{"compound": "TiCo", "space_group": "P-6m2", "method": "vdW-DF-C09", "mean density of states in a window of roughly ±0.2 eV centred on E_F [states/eV per atom]": 1.335, "avg. Fermi velocity v_F [10⁵ m/s]": 2.249}
{"compound": "SrPbTi2O6", "space_group": "Amm2", "method": "MACE-MPA-0 (machine-learned potential)", "lowest optical-branch frequency at the BZ center (negative for an imaginary mode) [1/cm]": 20.67}
{"compound": "terbium cobalt nickel germanide Tb₉CoNi₄Ge₈", "space_group": "Immm", "method": "DFT-PBE", "cell volume per atom [Å³ per atom]": 19.8}
{"compound": "lithium tantalum niobium oxide Li₂TaNbO₆", "space_group": "R3", "method": "DFT-PBEsol", "lattice parameter a [Å]": 5.134, "c [Å]": 13.79, "D_calc [g/cc]": 6.073, "mean nearest-neighbour (NN) spacing [Å]": 1.931}
{"compound": "vacancy-ordered double perovskite cesium hexachlorostannate", "space_group": "Fm-3m", "system": "+1.5% (001) biaxial strain", "method": "DFT-PBEsol", "computed smallest valence-to-conduction band gap at the same k-point [eV]": 2.587, "measured": "unstrained Cs2SnCl6 (vacancy-ordered double perovskite, Fm-3m): band gap 3.9 eV"}
{"compound": "indium gallium aluminum oxide InGaAl₂O₆", "space_group": "R3", "system": "-3.6% (10-10) biaxial strain", "method": "MACE-MPA-0 (machine-learned potential)", "cell volume per atom [Å³ per atom]": 9.6}
{"compound": "Al₅In₂As₅Sb₂", "space_group": "R3m", "system": "+2% (0001) biaxial strain", "method": "PET-OMat-S (machine-learned potential)", "energy difference ΔE with respect to the unstrained lattice [meV atom⁻¹]": 7.687, "average in-plane normal stress (+ tensile, − compressive) [GPa]": 2.203}
{"compound": "vacancy-ordered double perovskite cesium hexachloroplumbate(IV)", "method": "DFT-r2SCAN", "formation energy [eV/atom]": -1.60}
{"compound": "tin germanide SnGe", "space_group": "P-6m2", "method": "DFT-PBEsol", "mean density of states in a window of roughly ±0.2 eV centred on E_F [states/eV per atom]": 0.052}
{"compound": "indium gallium nitride In₃Ga₅N₈", "space_group": "Pm", "system": "+1% (001) biaxial strain", "method": "DFT-PBEsol", "cell volume per atom [Å³ per atom]": 12.9}
{"compound": "CoPdOS", "space_group": "R3m", "system": "+2% equibiaxial strain in (11-20), other strain components zero", "method": "PET-MAD-S 1.6 (machine-learned potential)", "energy difference ΔE with respect to the unstrained lattice [meV atom⁻¹]": 13.20, "average in-plane normal stress (+ tensile, − compressive) [GPa]": 7.955}
{"compound": "ScTeCl", "system": "sheet", "method": "DFT-PBE", "lowest optical-branch frequency at the BZ center (negative for an imaginary mode) [1/cm]": 118.0}
{"compound": "Pb6HgZnSe8", "space_group": "P2/m", "system": "+2.4% biaxial strain in the (001) plane", "method": "HSE06@PBE", "computed smallest valence-to-conduction band gap at the same k-point [eV]": 1.436}
{"compound": "calcium magnesium germanide CaMgGe", "space_group": "F-43m", "system": "-2% (111) biaxial strain", "method": "GW (G₀W₀@PBE)", "computed band gap [eV]": 1.03}
{"compound": "NbScPS₂", "space_group": "R3m", "method": "optB88-vdW", "mean density of states in a window of roughly ±0.2 eV centred on E_F [states/eV per atom]": 0.491}
{"compound": "ferroelectric orthorhombic zirconia", "system": "at 7.5 gigapascals", "method": "DFT-PBEsol", "cell volume per atom [Å³ per atom]": 10.9, "measured": "ZrO2 (Pca21) at ambient pressure: volume 11.28 Å³/atom (diffraction)"}
{"compound": "palladium cobaltate delafossite", "method": "PET-OMat-S (machine-learned potential)", "cell volume per atom [Å³ per atom]": 10.4}
{"compound": "yttrium niobate (YNbO₄)", "space_group": "P-4m2", "method": "DFT-PBE", "lattice parameter a [Å]": 3.593, "c [Å]": 5.452, "D_calc [g/cc]": 5.799, "mean nearest-neighbour (NN) spacing [Å]": 2.097, "d_min(O–first shell) [Å]": 2.019, "longest O bond length in the first coordination shell [Å]": 2.605, "measured": "YNbO4 (C2/c): density 5.52 g/cm³"}
{"compound": "manganese tungsten antimonide MnWSb₂", "space_group": "P-3m1", "method": "PET-OMat-S (machine-learned potential)", "cell volume per atom [Å³ per atom]": 21.1}
{"compound": "scandium gallium nitride Sc₄GaN₅", "space_group": "C2/m", "method": "DFT-r2SCAN", "computed band gap [eV]": 0.85}
{"compound": "SnSi3O8", "space_group": "R3m", "method": "rigid-ion Morse (force field)", "lowest optical-branch frequency at the BZ center (negative for an imaginary mode) [1/cm]": -170.1}
{"compound": "PbSi₂C₃", "space_group": "P6₃mc", "system": "-3% (11-20) biaxial strain", "method": "DFT-PBEsol", "strain perpendicular to the (11-20) plane [%]": 1.636}
{"compound": "pyrite-type CdS₂", "space_group": "Pa-3", "method": "HSE06@PBE", "computed band gap [eV]": 2.14}
{"compound": "Si2GeSn", "space_group": "Pm", "system": "+1.5% biaxial strain in the (010) plane", "method": "DFT-PBE", "lowest optical-branch frequency at the BZ center (negative for an imaginary mode) [1/cm]": 46.11}
{"compound": "potassium lanthanum manganese oxide KLaMn₂O₆", "space_group": "P4/mmm", "system": "AFM stacking of FM (001) layers", "method": "DFT-PBEsol", "lattice parameter a [Å]": 3.789, "c [Å]": 7.546, "D_calc [g/cc]": 5.883, "mean nearest-neighbour (NN) spacing [Å]": 2.026}
{"compound": "Ga4AlAs5", "space_group": "R3m", "method": "PET-OMAD-S (machine-learned potential)", "bulk modulus B [GPa]": 64}
{"compound": "hcp magnesium", "space_group": "P6₃/mmc", "method": "PET-MAD-S 1.6 (machine-learned potential)", "cell volume per atom [Å³ per atom]": 22.8, "measured": "volume 23.79 Å³/atom (diffraction)"}
{"compound": "Sr₂NaO₆I", "space_group": "Fm-3m", "method": "SCAN", "computed band gap [eV]": 3.18}
{"compound": "indium aluminum gallium selenide In₃Al₂GaSe₆", "system": "sheet, +2.25% uniaxial strain along the shortest lattice vector, other dimensions fixed", "method": "DFT-PBE", "computed band gap [eV]": 1.45}
{"compound": "intermetallic Pd₂InAl₃", "space_group": "Fmm2", "method": "DFT-PBEsol", "cell volume per atom [Å³ per atom]": 16.9}
{"compound": "NiBrI", "system": "sheet", "method": "DFT-HSE06", "remark": "doubtful", "ionisation energy [eV]": 5.94}
{"compound": "Mo₃WSe₃Te₅", "space_group": "P3m1", "system": "+2.25% shear deformation between [1-100] and [0001]", "method": "rev-vdW-DF2", "m_e* [m_0]": 0.46}